Computed values

| Compound | Space group | Case | Theory | Remark | Result | measured |
|---|---|---|---|---|---|---|
| Ta3NbO6 | P-1 | +1.2% uniaxial strain along [100] | DFT-PBEsol | doubtful | electron effective mass 1.71 electron masses | - |
| AlGaP2Te4Se4 | P1, #1 | -0.5% uniaxial strain along [100] | DFT-HSE06 | - | electron effective mass 0.60 electron masses | - |
| Sc5Ga3N8 | Cmm2 | - | DFT-HSE06 | - | volume 10.7 Å³ per atom | - |
| Ba3NiO4 | R-3c, #167 | +2% uniaxial strain along [0001], other dimensions held | DFT-PBEsol | - | largest spin moment on one atom 1.246 μB; energy relative to the unstrained cell 1.942 meV/atom; uniaxial stress, positive in tension 1.969 GPa | - |
| SnGeO4 | Cmmm, #65 | -1.2% biaxial strain in the (100) plane | TPSS | - | volume 10.7 Å³ per atom | - |
| Mg2CdZnS4 | P3m1, #156 | +2.4% biaxial strain in the (0001) plane, other dimensions held | DFT-r2SCAN | - | hole mass (harmonic mean over directions) 0.711 m_e; energy relative to the unstrained cell 10.87 meV/atom; mean in-plane stress, positive in tension 3.198 GPa | - |
| CHI3 | P6_3, #173 | at 3 GPa | r2SCAN+D3(BJ) | - | volume 24.8 Å³ per atom | - |
| Ba6SSe3Te2 | C2/m, #12 | - | DFT-PBEsol | - | hole mass (harmonic mean over directions) 0.438 m_e | - |
| Fe3AlInSi3 | P-1, #2 | +2% biaxial strain in the (001) plane, other dimensions held | DFT-r2SCAN | - | calculated band gap 0.26 eV | - |
| ZnTa2O6 | P42/mnm | - | DFT-r2SCAN | - | onset of strong absorption (10 per μm) 3.956 eV; reflectance at 589 nm 16.56 %; refractive index at 589 nm 2.372; extinction coefficient at 589 nm 0.000; refractive index at 193 nm 1.858 | - |
| YGaCl6 | Fm-3m, #225 | - | DFT-PBEsol | - | bulk modulus 45 GPa | - |
| BaCuBi | P6_3/mmc, #194 | - | MACE-MPA-0 (machine-learned potential) | - | shear modulus (Hill average) 23.67 GPa; Young's modulus (Hill average) 58.94 GPa; elastic constant C11 82.07 GPa; elastic constant C12 28.79 GPa; elastic constant C13 22.65 GPa; elastic constant C33 48.16 GPa | - |
| ZrFe4Al8 | I4/mmm, #139 | at 5 GPa | DFT-HSE06 | doubtful | volume 14.1 Å³ per atom | - |
| Ge5Te6 | R-3m | - | r2SCAN+rVV10 | - | formation energy -0.04 eV per atom | - |
| MnRu2Ga | R-3m, #166 | -0.75% biaxial strain in the (10-10) plane | DFT-HSE06 | - | volume 13.2 Å³ per atom | - |
| Ga2SeSTe | Cc, #9 | +3% shear strain between [010] and [001] | DFT-r2SCAN | doubtful | electron effective mass 0.40 electron masses | - |
| PtTa2Te6 | C2/m, #12 | at 0.5 GPa | r2SCAN+D3(BJ) | - | volume 26.7 Å³ per atom | - |
| C7H6N4Se3 | P-1, #2 | on the lattice of C7H6N4S3 | HSE06+D3 | - | calculated band gap 2.24 eV | - |
| Ti4PtNiAl6 | Imm2, #44 | -0.5% biaxial strain in the (001) plane | DFT-HSE06 | - | density of states within about 0.4 eV of the Fermi level 0.462 states/eV per atom; energy relative to the unstrained cell 0.546 meV/atom; mean in-plane stress, positive in tension -1.232 GPa | - |
| ZrMn6Ge6 | P6/mmm, #191 | spins 120° order | DFT-r2SCAN | doubtful | energy relative to the parallel start 80.98 meV per Mn atom | - |
| IrAl2 | Fm-3m, #225 | - | DFT-PBEsol | - | formation energy -0.66 eV per atom | - |
| LiFeI4 | P2/m, #10 | spins alternating (010) planes | DFT-HSE06 | - | magnetic moment 0.00 μB per atom | - |
| BaLaP2O8 | P-3m1, #164 | - | MACE-MPA-0 (machine-learned potential) | - | volume 17.8 Å³ per atom | - |
| Zr4PtCu | I422, #97 | -1% biaxial strain in the (100) plane | BEEF-vdW | - | density of states within about 0.2 eV of the Fermi level 1.119 states/eV per atom; energy relative to the unstrained cell 1.816 meV/atom; mean in-plane stress, positive in tension -1.385 GPa | - |
| Zr6MnSn2 | P-62m | - | SOGGA11 | - | density of states within about 0.2 eV of the Fermi level 1.138 states/eV per atom | - |
| divanadium nitride (V2N) | P4_2/mnm, #136 | - | GFN1-xTB (tight binding) | - | volume 10.4 Å³ per atom | - |
| Pd3SnSSe4 | P3m1, #156 | - | r2SCAN+rVV10 | - | density of states within about 0.2 eV of the Fermi level 0.387 states/eV per atom | - |
| Mn2Co3Ga | P-3m1, #164 | - | SOGGA | - | formation energy -0.17 eV per atom | - |
| Cs2PoI6 | Fm-3m | - | DFT-r2SCAN | - | lattice constant a 12.00 Å; density 4.749 g/cm³; mean distance to the nearest neighbour 3.284 Å | a = 11.79 Å |
| NbCo3Al2 | P4/mmm | - | DFT-r2SCAN | - | reflectance at 589 nm 53.07 %; refractive index at 589 nm 3.325; extinction coefficient at 589 nm 3.104; refractive index at 193 nm 1.703; extinction coefficient at 193 nm 2.332 | - |
| NiAs-type titanium monosulphide | - | - | DFT (LDA) | - | formation energy -1.73 eV per atom | formation enthalpy = -63.4 kcal/mol, or -1.37 eV/atom (298 K) |
| Y4AuAsSe2 | P-1 | - | DFT-PBEsol | - | density of states within about 0.4 eV of the Fermi level 0.507 states/eV per atom; energy relative to the P2/m order -9.070 meV/atom | - |